Simulation summary

Formula; Space group; Functional; Remark; Result; measured
Tm2ZnS4; Pnma; r2SCAN0; -; "length of lattice vector a 13.285 angstrom; b-axis lattice constant 7.733 angstrom; c 6.256 angstrom"; a = 13.308, b = 7.769, c = 6.285 Å (diffraction, on the paper's own axes)
corundum-type dititanium trioxide; No. 167; HSEsol; -; spin moment per Ti atom 0.52 μ_B; -
zinc-blende ZnTe; -; DFT (r2SCAN); -; length of lattice vector a 6.116 angstrom; a = 6.104 Å (300 K)
orthorhombic indium orthovanadate; -; HSEsol; -; "elastic stiffness constant C33 160 GPa; elastic stiffness constant C44 51.6 GPa; elastic stiffness constant C66 38.3 GPa"; -
alpha-BIBO; -; DFT (LDA); -; "elastic stiffness constant C33 132 GPa; elastic stiffness constant C44 14.1 GPa; elastic stiffness constant C66 75.1 GPa"; -
PdCrO₂ delafossite; -; DFT (LDA); -; volume per atom 10 Å³ per atom; -
beta-ferrous sulphate; -; AM05; in its own antiferromagnetic order; magnetic moment 0.0 Bohr magnetons per atom; -
ZB indium monophosphide; -; DFT (PBEsol); -; length of lattice vector a 5.878 angstrom; a = 5.869 Å (diffraction)